Computed values

SevenNet-l3i5 (machine-learned potential) predicts that LiBiO$_{2}$ (space group R$\bar{3}$m) (remark: without LO-TO splitting) has a top optical phonon of 439 cm-1.

GGA-PBE gives GaBNP (space group P3m1) (15 GPa) (remark: without LO-TO splitting) a top optical phonon of 938 cm-1.

rigid-ion Morse (force field) predicts that GeSnO$_{4}$ (space group P2$_{1}$/c) (remark: without LO-TO splitting) has a top optical phonon of 915 cm-1.

GGA-PBE gives SnSi3 (space group P3m1) (on the lattice of GeSi3) (remark: without LO-TO splitting) a top optical phonon of 515 cm-1.

MACE-MPA-0 (machine-learned potential) predicts that BaCa2Sn3O9 (space group P4/mmm) (remark: without LO-TO splitting) has a top optical phonon of 767 cm-1.

MACE-MPA-0 (machine-learned potential) predicts that Mo$_{6}$CoSe$_{8}$ Chevrel phase (remark: without LO-TO splitting) has a top optical phonon of 272 cm-1.

MACE-MPA-0 (machine-learned potential) predicts that H2TaNbO6 (space group R3) (remark: without LO-TO splitting) has a top optical phonon of 1251 cm-1.

LDA gives a two-dimensional (2D) nanosheet of Al$_{4}$TeSe$_{2}$S (+3% in-plane biaxial strain) (remark: without LO-TO splitting) a top optical phonon of 449 cm-1.

PET-MAD-S 1.6 (machine-learned potential) predicts that a sheet of TaS2 (+1.6% biaxial strain in its plane) (remark: without LO-TO splitting) has a top optical phonon of 351 cm-1.

GGA-PBE predicts that CaMgF$_{4}$ (space group Cmmm) (remark: without LO-TO splitting) has a top optical phonon of 460 cm-1.

PET-OMat-S (machine-learned potential) gives TiNi$_{2}$Al (space group Fm$\bar{3}$m) (remark: without LO-TO splitting) a top optical phonon of 317 cm-1.

GGA-PBEsol predicts that CdZnSSe (space group R3m) (under biaxial strain of -0.5% in the (0001) plane) (remark: without LO-TO splitting) has a top optical phonon of 277 cm-1.

GGA-PBE predicts that PtPdGa$_{2}$ (space group P4/mmm) (in the unit cell of PtNiGa$_{2}$) (remark: without LO-TO splitting) has a top optical phonon of 209 cm-1.

GGA-PBE gives LaAuAl (space group P6$_{3}$/mmc) (remark: without LO-TO splitting) a top optical phonon of 254 cm-1.

PET-MAD-S 1.6 (machine-learned potential) gives Hg2AsCl (space group R3m) (remark: without LO-TO splitting) a top optical phonon of 198 cm-1.

GGA-PBEsol predicts that In$_{2}$Al$_{3}$P$_{2}$As$_{3}$ (space group Imm2) (remark: without LO-TO splitting) has a top optical phonon of 405 cm-1.

r²SCAN predicts that Al$_{2}$PSb (space group P3m1) (under uniaxial strain of -1% in the [11$\bar{2}$0] direction) (remark: without LO-TO splitting) has a top optical phonon of 417 cm-1.

PET-OMAD-S (machine-learned potential) gives TaPdGe (space group P4/nmm) (remark: without LO-TO splitting) a top optical phonon of 229 cm-1.

PET-OMat-S (machine-learned potential) gives MnCoPt3Ni3 (space group Pmm2) (remark: without LO-TO splitting) a top optical phonon of 245 cm-1.

LDA gives Zr$_{2}$AgIn (space group P4mm) (remark: without LO-TO splitting) a top optical phonon of 189 cm-1.

GGA-PBEsol gives ZnHgS$_{2}$ (space group P$\bar{4}$m2) (remark: without LO-TO splitting) a top optical phonon of 299 cm-1.

PET-MAD-S 1.6 (machine-learned potential) gives PbGe (space group F$\bar{4}$3m) (remark: without LO-TO splitting) a top optical phonon of 188 cm-1.

GFN1-xTB (tight binding) gives rock-salt VC (space group Fm-3m) (at 5 GPa) (remark: without LO-TO splitting) a top optical phonon of 451 cm-1.

GGA-PBEsol gives AlBN2 (space group P3m1) (+2% biaxial strain in the (0001) plane) (remark: without LO-TO splitting) a top optical phonon of 1016 cm-1.

GGA-PBE gives Sr$_{3}$CdNb$_{2}$O$_{9}$ (space group P$\bar{3}$m1) (remark: without LO-TO splitting) a top optical phonon of 831 cm-1.

LDA predicts that silver aluminium oxide (space group P3m1) (remark: without LO-TO splitting) has a top optical phonon of 910 cm-1. In the lab, AgAlO2 (3-layer polytype, R-3m) shows a highest zone-centre phonon of 711 cm⁻¹ (powder, Raman).

PET-MAD-S 1.6+D3(BJ) (machine-learned potential) predicts that Ga4TeSe3 (space group P3m1) (remark: without LO-TO splitting) has a top optical phonon of 304 cm-1.

SevenNet-0 (machine-learned potential) gives NaLiTa$_{2}$O$_{6}$ (space group P4/mmm) (remark: without LO-TO splitting) a top optical phonon of 930 cm-1.

PET-MAD-S 1.6 (machine-learned potential) predicts that In$_{2}$Al$_{4}$N$_{5}$P (space group P3m1) (remark: without LO-TO splitting) has a top optical phonon of 814 cm-1.

PET-OMat-S (machine-learned potential) predicts that PtIn$_{2}$ (space group Fm$\bar{3}$m) (remark: without LO-TO splitting) has a top optical phonon of 127 cm-1.

MACE-MPA-0 (machine-learned potential) predicts that CoRh$_{2}$CuAl$_{8}$ (space group Cmmm) (remark: without LO-TO splitting) has a top optical phonon of 376 cm-1.

GGA-PBEsol gives carobbiite (potassium fluoride) (under uniaxial strain of +1% in the [111] direction) (remark: without LO-TO splitting) a top optical phonon of 182 cm-1. Experimentally, unstrained KF (Fm-3m) has a highest zone-centre phonon of 185.8 cm⁻¹.